Computed values

A (111) slab of orthorhombic Sr₂HfS₄ [Pbam, No. 55] was studied in r2SCAN+rVV10, where its surface energy equals 0.6 J/m2.
ZnBe2Te3 [Imm2] was studied in r2SCAN meta-GGA, where its shear modulus equals 36 GPa and its Young's modulus equals 88 GPa.
Measurements on LiCl (Fm-3m) find a volume of 17.00 Å³/atom (diffraction). Within r2SCAN+rVV10, rock-salt lithium chloride [Fm-3m, No. 225] is found to have a volume of 16 Å³/atom.
Within r2SCAN meta-GGA, a (150) slab of orthorhombic TiMoB [Cmcm, No. 63] is found to have a surface energy of 3.0 J/m2.
Within the RPA on the bulk modulus (on r2SCAN's orbitals), orthorhombic ScTi₄N₅ [Immm, No. 71] is found to have a bulk modulus by the RPA of 266 GPa.
Within r2SCAN meta-GGA, cubic Hf₃TaN [Pm-3m, No. 221] is found to have a density of 13.86 g/cm³, an energy above competing phases of 82 meV/atom, a cohesive energy of 7.13 eV/atom and a states at Fermi level of 0.50 per eV per atom.
Within r2SCAN meta-GGA, cubic CsVN₂ [Fd-3m, No. 227] is found to have a bulk modulus of 116 GPa.
Within r2SCAN meta-GGA, a (310) slab of cubic Fe₅Co₃ [Im-3m, No. 229] is found to have a surface energy of 2.9 J/m2.
tetragonal Ca₂Cu₆As₅ [I4/mmm, No. 139] was studied in r2SCAN meta-GGA, where its formation energy equals -0.4 eV/atom.
Within r2SCAN+rVV10, NaMn3Te6 [P-3m1] is found to have a largest atomic moment of 3.91 μB, a magnetisation of 0.46 T, a size of the spin polarisation at Fermi level of 81 % and a lead of parallel spins over the best other order of 9 meV per magnetic atom.
Within r2SCAN meta-GGA, monoclinic Ba₃Si₂As₄ [C2/c, No. 15] is found to have a shear modulus of 25 GPa and a Young's modulus of 62 GPa.
Within r2SCAN meta-GGA, the (010) surface of HfMoO4 [Cmmm] is found to have a work function of 4.4 eV.